formula  symmetry  system  theory  remark  result  experiment
BaAg₂GeS₄  I4̄2m, #121  (001)-oriented surface  r²SCAN+rVV10  may be polar  surface energy 0.87 J m⁻²  -
PbTe  P6₃/mmc, #194  -  r²SCAN+rVV10  -  calculated smallest valence-to-conduction band separation at the same k-point 1.35 eV  PbTe (rocksalt, Fm-3m): smallest direct gap 0.32 eV (300 K, direct)
C1b MnNiSb  -  -  r²SCAN  -  cell volume per atom 17.1 A^3/atom  volume 17.16 Å³/atom (diffraction)
HfN  P6₃/mmc, #194  -  r²SCAN  -  density 13.76 g/cm³; cohesive energy of the solid 7.44 eV atom⁻¹; density of states at the Fermi level 0.222 per eV per atom  HfN (NaCl type, Fm-3m): cohesive energy 7.99 eV per atom; HfN (fcc, Fm-3m): density 13.84 g/cm³ (theoretical density)
YNi₄Zn  F4̄3m, #216  -  r²SCAN  -  density 8.05 g/cm³; formation energy ΔE_cp relative to the most competing phases 16 meV per atom; cohesive energy of the solid 4.37 eV atom⁻¹; density of states at the Fermi level 0.62 per eV per atom  -
Mg₁₁As₄Se₅  I4̄m2, #119  -  r²SCANh  -  net magnetic moment μ 0.00 μ_B/atom  -
Ba₃Mg₂Cu₂P₄  P3̄m1, #164  -  HSE06  -  net magnetic moment μ 0.00 μ_B/atom  -
CsZn₄SbTe₃O₁₆  P1̄, #2  -  PBEsol  -  cell volume per atom 13.6 A^3/atom  -
K₂MgH₄  Pnma, #62  (010)-oriented surface  r²SCAN  -  surface energy 0.24 J m⁻²  -
Pd₇Bi₈  P3̄m1, #164  -  r²SCAN+rVV10  -  B_0 93 GPa  -
Mg2Zn2PBr5  P21/m  -  r²SCAN  -  net magnetic moment μ 0.00 μ_B/atom  -
NaTh₂S₃  R3̄m, #166  -  r²SCAN  -  E_form -1.92 eV atom⁻¹  -
Ag₂Pt₂O₇  Fd3̄m, #227  -  r²SCAN  -  net magnetic moment μ 0.09 μ_B/atom  -
Na₂Li₂ZnTeO₆  Fddd, #70  -  r²SCAN  -  cell volume per atom 10.9 A^3/atom  -
Na₁₄Li  I4/m, #87  (110)-oriented surface  r²SCAN  -  vacuum work function 2.62 eV  -
W₈O₂₃(O₂)  P1, #1  -  HSE06  -  calculated VBM–CBM gap 2.52 eV  -
HgSn(BO₃)₂  R3̄, #148  -  DD-r²SCANH with spin-orbit coupling  -  calculated VBM–CBM gap 4.79 eV  -
SrPtAl₄  Pmma, #51  (102)-oriented surface  r²SCAN  -  vacuum work function 3.73 eV  -
Na₂GeSe₃  P2₁/c, #14  -  HSE06  -  calculated smallest valence-to-conduction band separation at the same k-point 2.67 eV; calculated E_gap with SO coupling 2.62 eV  band gap 2.6 eV (absorption edge in optical transmission)
AsP₁₄S₂  Pc, #7  -  r²SCAN+rVV10  -  modulus of rigidity (G) 14 GPa; elastic modulus (E) 36 GPa  -
BaSrCaMgSi₂O₈  P3m1, #156  -  r²SCAN  -  E_form -3.26 eV atom⁻¹  -
hcp Cd  -  (101̄0)-oriented surface  r²SCAN+rVV10  -  vacuum work function 4.11 eV  Cd (hcp (A3), P63/mmc): work function 3.92 eV (thermionic)
Y5Ga4  Pnma  -  r²SCAN  -  net magnetic moment μ 0.00 μ_B/atom  -
KSr₇As₃Te₃  R3, #146  -  r²SCAN+rVV10  -  modulus of rigidity (G) 24 GPa; elastic modulus (E) 58 GPa  -